1. kagome-staircase Ni₃O₈V₂, niobium-for-vanadium substitution, site fraction 1/4: HISS calculated widest band gap in the vicinity of the Fermi level 4.289 eV, calculated E_gap (HOMO-LUMO) 4.289 eV, net magnetic moment of the simulation cell (spin only) 12 μ_B, largest on-site spin moment 1.756 μ_B; vs measured: undoped Ni3O8V2 (Kagome staircase, commensurate antiferromagnetic state, Cmce): band gap 2.35 eV (single crystal, 1.6 K, optical absorption)
2. GaIn₂O₆Sc (#8), neutral hydrogen in an interstitial position, simulation box of 30 atoms: GGA-PBEsol calculated widest band gap in the vicinity of the Fermi level 1.997 eV, calculated E_gap (HOMO-LUMO) 0.000 eV
3. As₇GaIn₆ (#160), germanium-for-arsenic substitution (site 4 of 7), 4.76% Ge-doped: HSE06 calculated widest band gap in the vicinity of the Fermi level 0.317 eV, calculated E_gap (HOMO-LUMO) 0.000 eV
4. O₆SbSr₂Tl (#148), lead-for-thallium substitution, site fraction 1/4: GGA-PBEsol calculated widest band gap in the vicinity of the Fermi level 0.955 eV, calculated E_gap (HOMO-LUMO) 0.000 eV
5. Cu₂GeTe₄Zn (#82): PBE0 (remark: doubtful) calculated widest band gap in the vicinity of the Fermi level 1.321 eV
6. Au₂BaO₂ (#141): revM11 calculated widest band gap in the vicinity of the Fermi level 7.195 eV, calculated E_gap (HOMO-LUMO) 7.195 eV
7. Al₃As₇Ga₄ (#146), neutral gallium vacancy (site 1 of 2), simulation box of 56 atoms: PBEsol+D3 calculated widest band gap in the vicinity of the Fermi level 0.953 eV, calculated E_gap (HOMO-LUMO) 0.000 eV
8. delafossite CuO₂Sc (#166), tellurium-for-copper substitution, site fraction 1/7: GGA-PBEsol calculated widest band gap in the vicinity of the Fermi level 1.392 eV, calculated E_gap (HOMO-LUMO) 0.000 eV; vs measured: undoped CuO2Sc (3-layer polytype, R-3m): optical gap 3.88 eV (powder, UV-vis absorption spectra)
9. AuSbTe (#15), sulfur-for-tellurium substitution, site fraction 1/12: HSE06 calculated widest band gap in the vicinity of the Fermi level 0.813 eV, calculated E_gap (HOMO-LUMO) 0.813 eV
10. chalcopyrite AgAlSe₂, nickel-for-silver substitution, site fraction 1/8: HSE06 calculated widest band gap in the vicinity of the Fermi level 1.994 eV, calculated E_gap (HOMO-LUMO) 1.994 eV, net magnetic moment of the simulation cell (spin only) 1 μ_B, largest on-site spin moment 0.932 μ_B; vs measured: undoped AgAlSe2 (I-42d): band gap 2.55 eV
11. SnSi7C8 (Fmm2), In substituting for Si (site 1 of 3), 1 in 14: HSE06 (remark: doubtful: the run may have ended in a false, metastable or unconverged electronic or spin state) calculated widest band gap in the vicinity of the Fermi level 1.327 eV, net magnetic moment of the simulation cell (spin only) 0.000 μ_B, largest on-site spin moment 0.000 μ_B
12. ordered Mg₀.₄Cd₀.₆Te (#8): HSE06 calculated widest band gap in the vicinity of the Fermi level 2.125 eV, calculated E_gap (HOMO-LUMO) 2.125 eV; vs measured: Mg0.4Cd0.6Te (alloy, F-43m): band gap 2.35 eV (film, 5 K)
13. Ba₂Bi₂Se₅ (#164): DD-RSH-CAM calculated widest band gap in the vicinity of the Fermi level 1.133 eV, calculated E_gap (HOMO-LUMO) 1.133 eV
14. CsFeI₄ (#14), tellurium-for-iodine substitution (site 4 of 4), site fraction 1/16: DD-RSH-CAM (remark: not the ground state) calculated widest band gap in the vicinity of the Fermi level 2.262 eV, calculated E_gap (HOMO-LUMO) 2.262 eV, net magnetic moment of the simulation cell (spin only) 19 μ_B, largest on-site spin moment 4.285 μ_B
15. CdMg₃S₈Zn₄ (#156), neutral cadmium on the zinc site (site 4 of 4), simulation box of 64 atoms: r²SCAN calculated widest band gap in the vicinity of the Fermi level 2.291 eV, calculated E_gap (HOMO-LUMO) 2.291 eV
16. O₄Pb₃ (#135), antimony-for-lead substitution (6-fold site), site fraction 1/12: GGA-PBEsol calculated widest band gap in the vicinity of the Fermi level 0.775 eV, calculated E_gap (HOMO-LUMO) 0.000 eV; vs measured: undoped O4Pb3 (P42/mbc): band gap 2.1 eV (diffuse reflectance spectroscopy)